Calculated properties

Compound	Space group	System	Functional	Remark	Result	experiment
RbZnAs	P63/mmc	-	DFT (PBEsol)	-	density 4.500 g/cm³; mean distance to the nearest neighbour 2.836 Å; lattice constant a 4.217 Å; lattice constant c 10.82 Å; mean distance from As to its 3 nearest neighbours 2.435 Å	-
monoclinic AuIn2Sn2Sb	P2/c	2 + 2 superlattice	HSE06 hybrid DFT	doubtful: it includes the strain energy of another functional's geometry	formation energy 0.00 eV per atom	-
Hf3Zr3CN	P312	2 + 2 superlattice	r2SCAN meta-GGA	-	volume 18.2 Å³ per atom	-
monoclinic IrSnS	P2_1/c	-	r2SCAN meta-GGA	-	electron effective mass 1.52 electron masses	-
tetragonal Y4CdPdAg2	P4/nmm	2 + 2 superlattice	PET-OMAD-S (machine-learned potential)	-	bulk modulus 73 GPa	-
tetragonal MnNiSeS	P-4m2	4 + 4 superlattice	r²SCAN+rVV10	-	reflectance at 589 nm 39.83 %; refractive index at 589 nm 2.471; extinction coefficient at 589 nm 2.092; refractive index at 193 nm 1.675; extinction coefficient at 193 nm 1.431	-
orthorhombic VWB2	Imm2	-	r2SCAN meta-GGA	-	density of states within about 0.4 eV of the Fermi level 0.461 states/eV per atom	-
rock-salt tin telluride	-	-	SevenNet-0 (machine-learned potential)	-	volume 32.9 Å³ per atom	volume = 31.45 Å³/atom (diffraction)
triclinic Sr2Ag2Bi2Se3S3	P-1	2 + 2 superlattice	PBEsol0	doubtful: differences from other cells or methods may come from unequal k-meshes, smearings or other settings	calculated band gap 2.48 eV	-
CaO (calcium oxide)	-	-	MACE-MPA-0+D3(BJ) (machine-learned potential)	-	volume 13.7 Å³ per atom	volume = 13.92 Å³/atom (298 K, diffraction)
monoclinic Zr6Ga2CN	C2/m	1 + 1 superlattice	DFT-LDA	-	density of states within about 0.4 eV of the Fermi level 0.661 states/eV per atom	-
orthorhombic Cu3Si (tricopper silicide)	Pmmn	-	DFT (PBEsol)	-	volume 11.7 Å³ per atom	-